Formula	Symmetry	System	lab value	Functional	Remark	Result
TiCoSn	F-43m	on the r2SCAN structure	-	RPA	from hcp Ti, ferromagnetic hcp Co and white Sn	formation energy -0.32 eV/atom
Sr₂Si₅N₈	Pmn2₁	-	-	PBE+D3	-	volume per atom 12.1 A^3/atom
monoclinic NaNiO₂	-	-	a = 5.321, b = 2.844, c = 5.582 Å (powder diffraction, on the paper's own axes)	HSE06	-	a-axis lattice constant 5.344 Å; lattice parameter b 2.805 Å; cell length c 5.593 Å; ∠(a, c) 110.97 deg
CaB₄O₇	P2₁/c	-	formation enthalpy = -3360.3 kJ/mol (single crystal, 298 K)	MACE-MPA-0 (a learned potential that was trained on PBE), at its own relaxed structure and not DFT's	-	formation energy -2.58 eV/atom